| Formula | Symmetry | System | Method | Remark | Highest phonon wavenumber at q = 0 (without LO–TO splitting) [cm-1] | observed |
|---|---|---|---|---|---|---|
| hexagonal AlTi₄GeC₂ | P6̄m2, No. 187 | - | PET-OMat-S (machine-learned potential) | without LO-TO splitting | 639 | - |
| trigonal AlIn₅P₃Sb₃ | P3m1, No. 156 | - | DFT (PBEsol) | without LO-TO splitting | 414 | - |
| Ga2B2As3Sb | P3m1 | - | hybrid DFT (HSE06) | without LO-TO splitting | 642 | - |
| orthorhombic TiZrRb₄As₄ | I222, No. 23 | - | DFT (PBEsol) | without LO-TO splitting | 334 | - |
| monoclinic Ni₆Pd₂Fe | C2/m, No. 12 | - | PET-OMat-S (machine-learned potential) | without LO-TO splitting | 257 | - |
| cubic carbon dioxide | Pa3̄, No. 205 | at 1 GPa | HSE06+D3 | without LO-TO splitting | 2461 | CO2 (alpha-CO2 (cubic), Pa-3): highest zone-centre phonon 2344 cm⁻¹ (film, 65 K, infrared transmission spectroscopy) |
| triclinic C₁₄H₁₄N₄O₆ | P1̄, No. 2 | +3% uniaxial strain along [100] | rVV10 | without LO-TO splitting | 3320 | - |
| trigonal In₂Au₂Co | P3m1, No. 156 | - | DFT (PBEsol) | without LO-TO splitting | 195 | - |
| cubic InAg₇ | Fm3̄m, No. 225 | - | DFT (PBEsol) | without LO-TO splitting | 174 | - |
| rhombohedral Pb₃MgS₂Se₂ | R3m, No. 160 | - | PET-MAD-S 1.6 (machine-learned potential) | without LO-TO splitting | 282 | - |
| InGaAlSb3 | Cm | +3% uniaxial strain along [001] | SevenNet-0 (machine-learned potential) | without LO-TO splitting | 280 | - |
| rhombohedral ZnNa₄P₂ | R3̄m, No. 166 | - | PET-MAD-S 1.6+D3(BJ) (machine-learned potential) | without LO-TO splitting | 440 | - |
| orthorhombic SnGaAgSe₄ | Imma, No. 74 | - | PET-OMat-S (machine-learned potential) | without LO-TO splitting | 215 | - |
| hexagonal NiAuBa₂Sb₂ | P6̄m2, No. 187 | - | DFT (r2SCAN) | without LO-TO splitting | 171 | - |
| monoclinic Al₂AuAgO₄ | C2, No. 5 | - | MACE-MPA-0+D3(BJ) (machine-learned potential) | without LO-TO splitting | 821 | - |
| hexagonal GaCoMoC | P6₃mc, No. 186 | - | DFT (PBEsol) | without LO-TO splitting | 655 | - |